Simulation summary

When HgGeO3 (space group R32) is calculated with SevenNet-l3i5 (machine-learned potential), the compression modulus is 141 GPa.
We ran optB88-vdW on WMoTe4 (space group P-6m2, hexagonal) and found that its compression modulus is 37 GPa.
Experimentally, PbTiO3 (tetragonal perovskite, P4mm) has a bulk modulus of 82.4 GPa (298 K, Birch-Murnaghan fit with K0' fixed at 4, high-pressure X-ray diffraction). When cubic lead(II) titanate (space group Pm-3m, cubic) is calculated with optB88-vdW, the compression modulus is 177 GPa.
We ran AM05 on B2 IrAl (space group Pm-3m) and found that its compression modulus is 251 GPa.
We ran DFT-PBE on PbSiC2 (space group P6_3mc, hexagonal) and found that its compression modulus is 133 GPa.
When Zn6SSe5 (space group P3m1, trigonal) is calculated with PET-OMat-S (machine-learned potential), the compression modulus is 57 GPa.
We ran PET-OMAD-S (machine-learned potential) on HfWN2 (space group P-6m2) and found that its compression modulus is 291 GPa.
When vacancy-ordered double perovskite cesium hexachlorotungstate(IV) (space group Fm-3m, cubic) is calculated with PET-MAD-S 1.6 (machine-learned potential), the compression modulus is 13 GPa.
When YSc3AlN5 (space group Cm, monoclinic) is calculated with PET-OMAD-S (machine-learned potential), the compression modulus is 189 GPa.
In experiments on Mg2Sn (Fm-3m), the bulk modulus is 41.3 GPa (single crystal, from measured single-crystal elastic constants). We ran DFT-r2SCAN on antifluorite dimagnesium stannide (space group Fm-3m, cubic) and found that its compression modulus is 46 GPa.
Measurements on NbP (I41md) find a bulk modulus of 207 GPa (synchrotron XRD in a diamond anvil cell). When niobium monophosphide (NbP) (space group I4_1md, tetragonal) is calculated with DFT-r2SCAN, the compression modulus is 196 GPa.
When W2MoTaS8 (space group P-6m2, hexagonal) is calculated with GFN1-xTB (tight binding), the compression modulus is 60 GPa.
When Li3Ge (space group Fm-3m) is calculated with DFT-PBEsol, the compression modulus is 35 GPa.
When InGaSb2 (space group P3m1, trigonal) (fixed InAlSb2 cell) is calculated with DFT-PBE, the compression modulus is 40 GPa.
We ran PET-MAD-S 1.6 (machine-learned potential) on CsCl-type ruthenium monosilicide (space group Pm-3m, cubic) and found that its compression modulus is 228 GPa.
When CsKPtCl3Br3 (space group R3m) is calculated with PET-MAD-S 1.6 (machine-learned potential), the compression modulus is 12 GPa.
We ran DFT-PBE on CsCl-type ZnAg and found that its compression modulus is 92 GPa.
When NiAg3 (space group Cmmm) is calculated with PET-OMat-S (machine-learned potential), the compression modulus is 108 GPa.
We ran GFN1-xTB (tight binding) on In8P3As5 (space group P2, monoclinic) and found that its compression modulus is 58 GPa.
Experiment gives unstrained ZrN (cubic rocksalt, Fm-3m) a bulk modulus of 249 GPa. When zirconium(III) nitride (ZrN) (space group Fm-3m, cubic) (fixed TiN cell) is calculated with AM05, the compression modulus is 665 GPa.
We ran DFT-PBEsol on NaSb (space group P2_1/c, monoclinic) and found that its compression modulus is 22 GPa.
When CaSi2 (space group P4132) is calculated with PET-OMAD-S (machine-learned potential), the compression modulus is 65 GPa.
When Fe2Co3Ni3 (space group Pmmm, orthorhombic) is calculated with PET-OMat-S (machine-learned potential), the compression modulus is 181 GPa.
We ran BLYP on MgGa3 (space group Pm-3m, cubic) (fixed LuGa3 cell) and found that its compression modulus is 38 GPa.
In experiments on Si (Cmcm), the bulk modulus is 91 GPa (powder, synchrotron X-ray diffraction in a diamond anvil cell). When open-framework elemental silicon (Si24) (space group Cmcm, orthorhombic) is calculated with DFT-r2SCAN, the compression modulus is 84 GPa.
Experiment gives CdSe (Fm-3m) a bulk modulus of 74 GPa (6-coordinate, high-pressure phase). We ran DFT-PBEsol on rock-salt cadmium(II) selenide and found that its compression modulus is 72 GPa.
We ran PET-OMat-S (machine-learned potential) on NbCo2Ti (space group P4/mmm, tetragonal) and found that its compression modulus is 181 GPa.
When Na2BiSbO4 (space group P1) is calculated with MACE-MPA-0+D3(BJ) (machine-learned potential), the compression modulus is 48 GPa.
When In4AlSb5 (space group Imm2) is calculated with PET-OMAD-S (machine-learned potential), the compression modulus is 41 GPa.
When HfZn2 (space group Fd-3m) (on the lattice of HfCo2) is calculated with PET-OMat-S (machine-learned potential), the compression modulus is 261 GPa.
As measured, CdO (Fm-3m) has a bulk modulus of 140 GPa. When cadmium monoxide (CdO) (space group Fm-3m, cubic) is calculated with MACE-MPA-0 (machine-learned potential), the compression modulus is 123 GPa.
When ScBN2 (space group P4/mmm, tetragonal) is calculated with DFT-PBE, the compression modulus is 200 GPa.